Computed values

At the r²SCAN+U level, CoO6PbTe2 in P21, No. 4 shows a maximum local moment m_max of 2.57 μB, a magnetization of 0.00 T and an energy of the lowest non-ferromagnetic order relative to the ferromagnetic state of -5.7 meV per magnetic atom.

At the r²SCAN+U fit to orders, Monte Carlo level, Sr2NiPoO6 in P21/c (transition: Néel) shows a T_N (fit to magnetic configurations) of 63 K.

According to DFT-PBE, AlFeTi in Cmcm, No. 63 has a mass density of 5.12 g/cm³, an energy above the lowest-energy combination of other phases of 64 meV atom⁻¹, a crystal binding energy relative to isolated atoms of 4.92 eV atom⁻¹ and an electronic density of states at the Fermi level N(EF) of 0.95 per eV per atom.

At the r²SCAN+D4 level, HgTe in Pnma shows an average volume per atom of 33.5 Å^3/atom. In experiments on HgTe (F-43m), the volume is 33.50 Å³/atom (diffraction).

According to DFT-r2SCAN, AlCdGaTe4 in I-4, No. 82 has an enthalpy of formation of -0.53 eV atom⁻¹.

At the DFT-HSE06 level, Ba3La4O9 in R3 shows a calculated Eg (direct) of 4.38 eV.

According to DFT-r2SCAN, Al3BC3 in P63/m, No. 176 has a mass density of 3.16 g/cm³ and a crystal binding energy relative to isolated atoms of 5.67 eV atom⁻¹. Experiment gives Al3BC3 (phase not stated) a density of 2.58 g/cm³ (ceramic).

At the DFT-r2SCAN level, TaNiAs2 in Pnma shows a net magnetic moment μ of 0.00 μB/atom.